{"compound": "wurtzite OZn", "system": "-1% strain applied along the [0001] axis", "observed": "unstrained OZn (P63mc): band gap 3.37 eV (300 K)", "method": "LDA+U", "calculated band gap [eV]": 1.24}
{"compound": "Al₂InP₂Sb", "space_group": "I4̄m2", "method": "PET-OMAD-S (machine-learned potential)", "lowest optical phonon at the zone centre (negative if imaginary) [cm⁻¹]": 68.29, "mean lattice thermal conductivity at 300 K [W/(m K)]": 23.12, "lattice thermal conductivity across the c axis at 300 K [W/(m K)]": 26.46, "mean lattice thermal conductivity at 300 K with a single isotope of each element [W/(m K)]": 23.34}
{"compound": "INa", "space_group": "Fm3̄m", "observed": "density 3.667 g/cm³ (NaCl type, 293 K, X-ray), a = 6.46 Å (rock-salt (B1), 298 K)", "method": "PBEsol", "density [g/cm³]": 3.798, "mean distance to the nearest neighbour [Å]": 3.200, "lattice constant a [Å]": 6.400, "mean distance from the Na site to its 6 nearest neighbours [Å]": 3.200}
{"compound": "B₄C₃", "space_group": "R3̄m", "method": "PBEsol", "formation energy [eV per atom]": 0.22}
{"compound": "InAlPAs", "space_group": "P3m1", "system": "-0.75% biaxial strain in the (0001) plane", "method": "PBEsol", "shear modulus (Hill average) [GPa]": 34.34, "Young's modulus (Hill average) [GPa]": 89.01, "elastic constant C11 [GPa]": 123.3, "elastic constant C12 [GPa]": 53.48, "elastic constant C13 [GPa]": 39.01}
{"compound": "PbBe2P2", "space_group": "P-3m1", "method": "optB88-vdW", "formation energy [eV per atom]": -0.20}
{"compound": "Heusler Ni₂ScSn", "observed": "volume 15.10 Å³/atom (diffraction)", "method": "PBEsol", "volume [Å³ per atom]": 14.7}
{"compound": "AsGa₃N₂", "space_group": "P3m1", "method": "PET-MAD-S 1.6 (machine-learned potential)", "volume [Å³ per atom]": 14.6}
{"compound": "BN", "space_group": "F4̄3m", "system": "under an applied pressure of 20 GPa", "observed": "BN (F-43m) at ambient pressure: volume 5.91 Å³/atom (diffraction)", "method": "non-SCC DFTB (tight binding)", "volume [Å³ per atom]": 5.9}
{"compound": "NiAs-type SnCu", "space_group": "P63/mmc", "system": "+2.4% biaxial strain in the (0001) plane, other dimensions held", "method": "PBE", "density of states within about 0.2 eV of the Fermi level [states/eV per atom]": 0.354, "mean Fermi velocity [10⁵ m/s]": 10.79, "energy relative to the unstrained cell [meV/atom]": 12.06, "mean in-plane stress, positive in tension [GPa]": 3.756}
{"compound": "B2 AlPt", "space_group": "Pm3̄m", "observed": "AlPt (P213): density 12.8 g/cm³ (X-ray)", "method": "PBEsol", "density [g/cm³]": 12.86, "mean distance to the nearest neighbour [Å]": 2.651, "lattice constant a [Å]": 3.061, "mean distance from the Al site to its 8 nearest neighbours [Å]": 2.651}
{"compound": "BaIn₄", "space_group": "I4/mmm", "method": "RPBE", "density of states within about 0.2 eV of the Fermi level [states/eV per atom]": 0.314}
{"compound": "Cd₂HgLa₃", "space_group": "P3̄m1", "method": "WC", "density of states within about 0.4 eV of the Fermi level [states/eV per atom]": 1.134}
{"compound": "AgPt", "space_group": "P4/mmm", "method": "PBEsol", "volume [Å³ per atom]": 15.7}
{"compound": "WC-type NbN", "space_group": "P-6m2", "system": "+2% biaxial strain in the (11-20) plane, other dimensions held", "observed": "unstrained NbN (phase not stated): band gap 0 eV (a metal, no gap)", "method": "PBEsol", "calculated band gap [eV]": 0.00}
{"compound": "Mo₂PtTi", "space_group": "P4₂/mmc", "method": "PET-MAD-S 1.6 (machine-learned potential)", "formation energy [eV per atom]": -0.35}
{"compound": "Cu₃Ni", "space_group": "P6̄m2", "method": "PBEsol", "volume [Å³ per atom]": 11.0}
{"compound": "O3-CoLiO₂", "system": "under an applied pressure of 10 GPa", "method": "PBEsol", "change in volume [%]": -5.522}
{"compound": "InAlNSb", "space_group": "R3m", "method": "r2SCAN+SOC", "density of states within about 0.2 eV of the Fermi level [states/eV per atom]": 0.161}
{"compound": "C₃Ti₂Zr", "space_group": "I4/mmm", "method": "PBEsol", "remark": "without LO-TO splitting", "highest zone-center phonon frequency [cm⁻¹]": 669}
{"compound": "NbW", "space_group": "Pm3̄m", "method": "r2SCAN", "electron-phonon coupling constant λ": 0.277, "electrons' mean free path at 300 K [nm]": 15.58}
{"compound": "WRu2Pt", "space_group": "Fm-3m", "method": "r2SCAN+SOC", "formation energy [eV per atom]": 0.20}
{"compound": "NaNCO", "space_group": "R3m", "system": "+1.5% biaxial strain in the (0001) plane", "method": "r2SCAN", "mean electron effective mass [electron masses]": 0.63}
{"compound": "HfMoSi", "space_group": "P3m1", "method": "PET-OMAD-S (machine-learned potential)", "volume [Å³ per atom]": 17.4}
{"compound": "AlAsCW", "space_group": "P3m1", "method": "PBEsol", "density of states within about 0.2 eV of the Fermi level [states/eV per atom]": 0.533, "mean Fermi velocity [10⁵ m/s]": 6.567, "shear modulus (Hill average) [GPa]": 43.15, "Young's modulus (Hill average) [GPa]": 117.9, "elastic constant C11 [GPa]": 219.0, "elastic constant C12 [GPa]": 150.8}
{"compound": "BCNbV", "space_group": "P3m1", "method": "PBEsol", "elastic Debye temperature [K]": 739.4}
{"compound": "GeN₂Zn", "space_group": "R3̄m", "method": "PET-OMAD-S (machine-learned potential)", "bulk modulus [GPa]": 212}
{"compound": "I₂LiRb", "space_group": "P4/mmm", "method": "HSE06@PBE", "calculated band gap [eV]": 4.08}
{"compound": "beta-AgI", "space_group": "P6₃mc", "observed": "volume 34.03 Å³/atom (diffraction)", "method": "optB88-vdW", "volume [Å³ per atom]": 37.0}
{"compound": "As₂BGa", "space_group": "P4̄m2", "system": "(001) in-plane biaxial strain of -1.2%", "method": "LDA", "volume [Å³ per atom]": 17.2}
{"compound": "gamma-AlTi", "space_group": "P4/mmm", "system": "under an applied pressure of 6 GPa", "method": "EAM (force field)", "volume [Å³ per atom]": 16.1}
{"compound": "CaBe2P2", "space_group": "P-3m1", "system": "on the lattice of CaBe2As2", "method": "WC", "hole mass (harmonic mean over directions) [m_e]": 0.279}